Simulation summary

At the PBEsol level, ZrSiO<sub>4</sub> in C2 (remark: doubtful: it includes the strain energy of another functional's geometry) shows an E<sub>form</sub> of -2.9 eV per atom. In the lab, ZrSiO4 (phase not stated) shows a formation enthalpy of -2024 kJ/mol (single crystal, 298.15 K, derived from oxide decomposition equilibrium). According to WC, Ga<sub>3</sub>Al<sub>4</sub>As<sub>7</sub> in R3m (ordering with R3m symmetry, 14% of pairs unlike) (remark: doubtful: it includes the strain energy of another functional's geometry) has an E<sub>form</sub> of -0.4 eV per atom. At the r2SCAN+D3(BJ) level, Ga<sub>2</sub>Al<sub>2</sub>SiO<sub>8</sub> in C2/m shows an E<sub>form</sub> of -2.7 eV per atom. According to PBEsol, WTiC in R3m has an E<sub>form</sub> of -0.4 eV per atom. At the PBEsol level, Hg<sub>2</sub>AsCl in R3m (remark: doubtful: it includes the strain energy of another functional's geometry) shows an E<sub>form</sub> of -0.2 eV per atom. At the PBE level, Pb<sub>2</sub>SnNbO<sub>6</sub> in P4/mmm shows an E<sub>form</sub> of -1.6 eV per atom. According to PBE, CoZn in P6/mmm (FM) has an E<sub>form</sub> of 0.1 eV per atom. According to MACE-MPA-0 (machine-learned potential), B2 TiCo in Pm-3m has an E<sub>form</sub> of -0.4 eV per atom. In the lab, it shows a formation enthalpy of -82.6 kJ/mol (298 K, direct synthesis calorimetry). According to PBEsol, GaTaSe<sub>4</sub> in Cmmm (remark: doubtful: it includes the strain energy of another functional's geometry) has an E<sub>form</sub> of -0.4 eV per atom. According to rev-vdW-DF2, PtGeO2 in P4mm has an E<sub>form</sub> of -0.6 eV per atom. At the LDA level, Cd<sub>2</sub>Mg<sub>2</sub>S<sub>3</sub>Se in Pmm2 shows an E<sub>form</sub> of -1.0 eV per atom. According to PBE+U, LiSnVO<sub>4</sub> in Imma has an E<sub>form</sub> of -2.3 eV per atom.